First-principles data

Q: What does r²SCAN give for C substituting for O (site 3 of 4) in CaAl2O4 (P21/m) (12.5% C) (remark: doubtful)?
A: The calculated max. energy gap near EF is 1.643 eV.

Task: estimate the r2SCAN+rVV10 result for a neutral missing Bi atom in MgMnBi₂S₄Cl₂ (C2/m) (30-atom cell) (remark: not the ground state).
Answer: calculated max. energy gap near EF 0.542 eV and calculated highest occupied to lowest unoccupied eigenvalue gap 0.000 eV

Q: What does rMGGAC give for Sb substituting for Hg in HgO (P3221) (1 in 12)?
A: The calculated max. energy gap near EF is 0.481 eV and the calculated highest occupied to lowest unoccupied eigenvalue gap is 0.000 eV.
When undoped HgO (montroydite, Pnma) is measured, the band gap is 1.9 eV.

Q: What does r²SCAN give for LaScO₃ (P-6m2)?
A: The calculated max. energy gap near EF is 1.955 eV and the calculated highest occupied to lowest unoccupied eigenvalue gap is 1.955 eV.
In experiments on LaScO3 (Pnma), the band gap is 6.0 eV (onset of optical conductivity).

Task: estimate the HISS result for the neutral F self-interstitial in VB₂F₈ (C2/m) (33-atom cell) (remark: doubtful).
Answer: calculated max. energy gap near EF 3.556 eV

Task: estimate the LDA result for Cs at the Ba position (7-fold site) in Ba₃VO₆ (Cmc2₁) (8.33% Cs).
Answer: calculated max. energy gap near EF 2.187 eV and calculated highest occupied to lowest unoccupied eigenvalue gap 0.000 eV

Q: What does r2SCAN+rVV10 give for a neutral Li interstitial in CsLaPbF6 (P3) (27-atom cell)?
A: The calculated max. energy gap near EF is 3.656 eV and the calculated highest occupied to lowest unoccupied eigenvalue gap is 0.950 eV.

Task: estimate the HSE06 result for MgMoF₅ (C2/c) (remark: not the ground state).
Answer: calculated max. energy gap near EF 3.474 eV, calculated highest occupied to lowest unoccupied eigenvalue gap 3.474 eV and largest atomic spin magnetic moment 2.618 Bohr magnetons

Task: estimate the HSE06 result for Si substituting for P in CrVO4-type PVO4 (Cmcm) (1 in 6) (remark: not the ground state).
Answer: calculated max. energy gap near EF 1.420 eV, calculated highest occupied to lowest unoccupied eigenvalue gap 0.526 eV, net μ_spin per cell 11 Bohr magnetons and largest atomic spin magnetic moment 1.883 Bohr magnetons

Task: estimate the LDA result for As at the S position (next to 1 Mg and 3 Zn) in MgZn₂S₂Se (Cm) (1 in 12).
Answer: calculated max. energy gap near EF 1.599 eV and calculated highest occupied to lowest unoccupied eigenvalue gap 0.099 eV

Q: What does TM give for Ge substituting for Se in chalcopyrite AgGaSe2 (I-42d) (6.25% Ge)?
A: The calculated max. energy gap near EF is 0.361 eV and the calculated highest occupied to lowest unoccupied eigenvalue gap is 0.361 eV.
In the lab, undoped AgGaSe2 (chalcopyrite, I-42d) shows a band gap of 1.83 eV (300 K).

Task: estimate the HSE06 result for CuIrGeS₄ (Imma).
Answer: calculated max. energy gap near EF 1.367 eV and calculated highest occupied to lowest unoccupied eigenvalue gap 1.367 eV